Formula & Space group & System & Theory & Remark & Result & measured \\
\hline
IrCu$_6$ & C2/m, No. 12 & - & DFT-PBEsol & - & lowest optical phonon at the zone centre (negative if imaginary) 85.16 cm⁻¹ & - \\
Cd$_2$MgSe$_3$ & Immm, No. 71 & in the Ca$_2$MgSe$_3$ lattice & M08-SO & - & calculated smallest direct gap 2.927 eV & - \\
MgYPd$_4$SnPb & C2/m, No. 12 & pressurized to 10 GPa & PET-OMat-S (machine-learned potential) & - & volume 17.5 Å³ per atom & - \\
Y3Sc3Al2N8 & R3m & - & DFT-HSE06 & - & lattice constant a 3.220 Å; lattice constant c 62.61 Å; density 5.031 g/cm³; mean distance to the nearest neighbour 2.250 Å & - \\
ZnBr$_2$ & I$\bar{4}$2d, No. 122 & - & DFT-r2SCAN & - & lattice constant a 5.828 Å; lattice constant c 10.68 Å; density 4.122 g/cm³; mean distance to the nearest neighbour 2.423 Å & ZnBr2 (rhombic): density 4.201 g/cm³ (298 K) \\
Zr$_2$HfRh$_3$ & Immm, No. 71 & - & DFT-PBEsol & - & volume 17.5 Å³ per atom & - \\
C$_{10}$H$_{18}$Br$_2$N$_4$S$_2$Sn & P$\bar{1}$, No. 2 & - & rVV10 & without LO-TO splitting & top optical phonon 3306 cm⁻¹ & - \\
WSe2 & P-6m2 & at 8 GPa & DFT (LDA) & - & hole mass (harmonic mean over directions) 1.136 m_e & WSe2 (1H monolayer, P63/mmc): hole mass 0.4 m_e (monolayer, doped, scanning SET compressibility) \\
HfSn2Te6 & C2/m & -1% uniaxial strain along [001] & rev-vdW-DF2 & doubtful & density of states within about 0.2 eV of the Fermi level 0.646 states/eV per atom & - \\
Ir$_4$ZnGa$_3$ & R$\bar{3}$m, No. 166 & - & DFT-PBEsol & - & calculated band gap 0.00 eV & - \\
Pb3In4O9 & R32 & - & DD-RSH-CAM & - & calculated smallest direct gap 3.606 eV & - \\
Mo2IrCo5 & Amm2 & +2.25% shear strain between [010] and [100] & DFT-r2SCAN & - & calculated band gap 0.00 eV & - \\
C$_{10}$H$_{12}$N$_2$O$_8$S$_2$ & P$\bar{1}$, No. 2 & - & DFT (LDA) & - & calculated band gap 3.32 eV & - \\
HfMoWN$_3$ & Imm2, No. 44 & pressurized to 5 GPa & PET-OMat-S (machine-learned potential) & - & volume 11.1 Å³ per atom & - \\
Pt & R$\bar{3}$m, No. 166 & ε$_{biax}$ = -2% in the (0001) plane & DFT-r2SCAN & - & volume 15.1 Å³ per atom & unstrained Pt (Fm-3m): volume 15.08 Å³/atom (diffraction) \\
La$_4$SbP$_2$S & P2/m, No. 10 & - & PET-OMAD-S (machine-learned potential) & - & energy of formation -1.52 eV per atom & - \\
Cd$_2$Hg$_3$ZnS$_6$ & Cm, No. 8 & - & DFT-r2SCAN & - & lattice constant a 15.25 Å; lattice constant b 4.108 Å; lattice constant c 9.827 Å; density 6.067 g/cm³; mean distance to the nearest neighbour 2.484 Å; β of the conventional cell 105.4 ° & - \\
Mn3Pt4Cu & P4/mmm & - & DFT-r2SCAN & not the ground state; doubtful: it relaxed to a cell whose proportions differ from the given one's by over 8% & energy of formation -0.56 eV per atom & - \\
ordered Zr$_{0.75}$Ti$_{0.25}$CoGe & Pm, No. 6 & [100] axis strained by +2.4%, remaining dimensions unchanged & DFT-PBEsol & - & density of states within about 0.4 eV of the Fermi level 0.744 states/eV per atom; energy relative to the unstrained cell 6.382 meV/atom; uniaxial stress, positive in tension 5.899 GPa & - \\
ordered Mo$_{0.5}$W$_{0.5}$TlO$_4$ & Pmmm, No. 47 & - & DFT-PBEsol & - & volume 13.3 Å³ per atom & - \\
L21 ZrCo$_2$Sn & - & - & rSCAN & - & density of states within about 0.2 eV of the Fermi level 0.195 states/eV per atom; mean Fermi velocity 5.254 10⁵ m/s; spin polarisation near the Fermi level 98.60 %; largest spin moment on one atom 1.202 μB & - \\
BaGe$_4$O$_9$ & P321, No. 150 & ε$_{biax}$ = +0.8% in the (11$\bar{2}$0) plane & DFT-r2SCAN & without LO-TO splitting & top optical phonon 901 cm⁻¹ & - \\
CuCdAlSe$_3$ & Cm, No. 8 & - & SevenNet-l3i5 (machine-learned potential) & - & lowest optical phonon at the zone centre (negative if imaginary) 46.72 cm⁻¹ & - \\
Zr$_4$VN$_5$ & R$\bar{3}$m, No. 166 & - & DFT-PBEsol & - & density of states within about 0.2 eV of the Fermi level 0.449 states/eV per atom & - \\